| formula | symmetry | case | method | remark | E_vac − E_CBM [eV] | lab value |
|---|---|---|---|---|---|---|
| N2ScY | R-3m | (10-17) surface plane, terminated by a half layer of Sc, with N beneath, from the bulk band edges | hybrid DFT (HSE06) | - | 2.30 | - |
| Ge3Si13 | P1 | (1-23) surface plane, GeSi7-terminated, with Ge2Si6 beneath, from the bulk band edges | DFT (r2SCAN) | - | 4.39 | - |
| Ga3Ir | P42/mnm | (001) surface plane, Ga-terminated, with a half layer of Ga and IrGa beneath, from the bulk band edges | hybrid DFT (HSE06) | - | 4.02 | - |
| As2Ba | Pc | (001) surface plane, Ba-terminated, with BaAs beneath, from the bulk band edges | r2SCAN+rVV10 | - | 2.76 | - |
| Mg3O7Sn2 | Cmc21 | (110) surface plane, O-terminated, with Sn, O and MgO beneath, from the bulk band edges | hybrid DFT (HSE06) | - | 3.73 | - |
| germanium(II) sulfide | P4/nmm | (103) surface plane, S-terminated, with Ge beneath, from the bulk band edges | r2SCAN+rVV10 | - | 3.85 | GeS (Pnma): electron affinity = 4.11 eV (photoemission ionisation energy minus band gap) |
| Zn4OS3 | P-43m | (110) surface, ending in Zn over 2 S, from the bulk band edges | hybrid DFT (HSE06) | - | 4.77 | - |
| Be2MgSe3 | Cc | (33-1) surface plane, Se-terminated, with MgBe2Se beneath, from the bulk band edges | DFT (r2SCAN) | - | 3.08 | - |
| AlCOY | P63mc | (11-20) surface plane, AlCOY-terminated, with AlCOY beneath, from the bulk band edges | hybrid DFT (HSE06) | - | 1.72 | - |
| Ba2F8Sn | C2/m | (20-1) surface plane, F-terminated, with F and Ba beneath, from the bulk band edges | hybrid DFT (HSE06) | - | 3.50 | - |
| K2O7SrTa2 | I4/mmm | (001) surface plane, K-terminated, with O beneath, from the bulk band edges | DFT (r2SCAN) | - | 1.56 | - |
| CdSSeZn | P3m1 | (10-10) surface plane, CdSe-terminated, with ZnS beneath, from the bulk band edges | DFT (r2SCAN) | - | 4.25 | - |
| Al3Cl12Tb | P3112 | (10-10) surface plane, terminated by 2 Cl, with 2 Al, 4 Cl, 2 Cl, Tb (out of TbCl2) and 4 Cl beneath, from the bulk band edges | hybrid DFT (HSE06) | 4f levels left out | 3.86 | - |
| F22Sr5Zr3 | P21212 | (011) surface plane, terminated by 2 F, with F and F beneath, from the bulk band edges | DFT (r2SCAN) | - | 2.61 | - |
| Mo2O6W | P42/mnm | (110) surface plane, O-terminated, with 2 O beneath, from the bulk band edges | r2SCAN+U | - | 4.75 | - |
| AgC2NiO6 | C2/c | (110) surface plane, terminated by a half layer of O, with a half layer of O and C beneath, from the bulk band edges | hybrid DFT (HSE06) | - | 6.21 | - |
| As2Cs2Si | Ibam | (010) surface plane, Cs-terminated, with As beneath, from the bulk band edges | hybrid DFT (HSE06) | - | 0.53 | - |
| Ag3SbF12 | P-1 | (1-10) surface, ending in F over F and F, from the bulk band edges | hybrid DFT (HSE06) | - | 7.35 | - |
| cubic perovskite KMnF3 | Pm-3m | (100) surface, ending in MnF2 over KF, from the bulk band edges | r2SCAN+U | - | 1.00 | - |
| Bi6GeSe10 | R-3m | (0001) surface plane, Se-terminated, with Bi, Se, Bi, Se, Se, Bi, Se and Ge beneath, from the bulk band edges | hybrid DFT (HSE06) | - | 4.97 | - |
| Ba2YCu5S6 | C2/m | (010) surface, ending in Ba2YCu5S6 over Ba2YCu5S6, from the bulk band edges | DFT (r2SCAN) | - | 2.90 | - |
| CdCl4Na2 | Pbam | (010) surface plane, Na-terminated, with Cl beneath, from the bulk band edges | hybrid DFT (HSE06) | - | 3.00 | - |
| potassium monophosphide | P212121 | (011) surface plane, K-terminated, with K and K beneath, from the bulk band edges | hybrid DFT (HSE06) | - | 0.23 | - |
| BaSrHf2O6 | I-42m | (110) surface, ending in BaSrO2 over O, from the bulk band edges | hybrid DFT (HSE06) | - | -0.65 | - |
| Sr2Ni(SeO3)3 | P-1 | (010) surface, ending in O over SrSe, from the bulk band edges | hybrid DFT (HSE06) | - | 1.30 | - |
| huntite-type holmium aluminium borate | - | (11-23) surface plane, O-terminated, with 2 O, O and Ho beneath, from the bulk band edges | DFT (r2SCAN) | 4f levels left out | 1.41 | - |
| FGaO4S | P-1 | (001) surface plane, terminated by a half layer of Ga, with O beneath, from the bulk band edges | hybrid DFT (HSE06) | - | 3.98 | - |
| Cu2NiMn3O8 | R-3m | (01-12) surface, ending in half a plane of Cu over 2 O, from the bulk band edges | hybrid DFT (HSE06) | - | 4.37 | - |
| Cd3MgSe4 | P-43m | (210) surface plane, terminated by a half layer of Cd, with a half layer of Se, Mg (out of MgCd) and 2 Se beneath, from the bulk band edges | hybrid DFT (HSE06) | - | 4.08 | - |
| SeSr4Te3 | P2/c | (121) surface plane, SeSr4Te3-terminated, with SeSr4Te3 beneath, from the bulk band edges | hybrid DFT (HSE06) | - | 2.35 | - |
| thallous chloroplatinate | Fm-3m | (331) surface plane, terminated by 2 Cl (out of TlCl3), with TlCl (out of TlCl3) and Pt beneath, from the bulk band edges | r2SCAN+rVV10 | - | 5.58 | - |
| Ba3O5Ti | I4/mcm | (101) surface plane, terminated by a half layer of O, with O and Ba beneath, from the bulk band edges | DFT (r2SCAN) | - | 1.10 | - |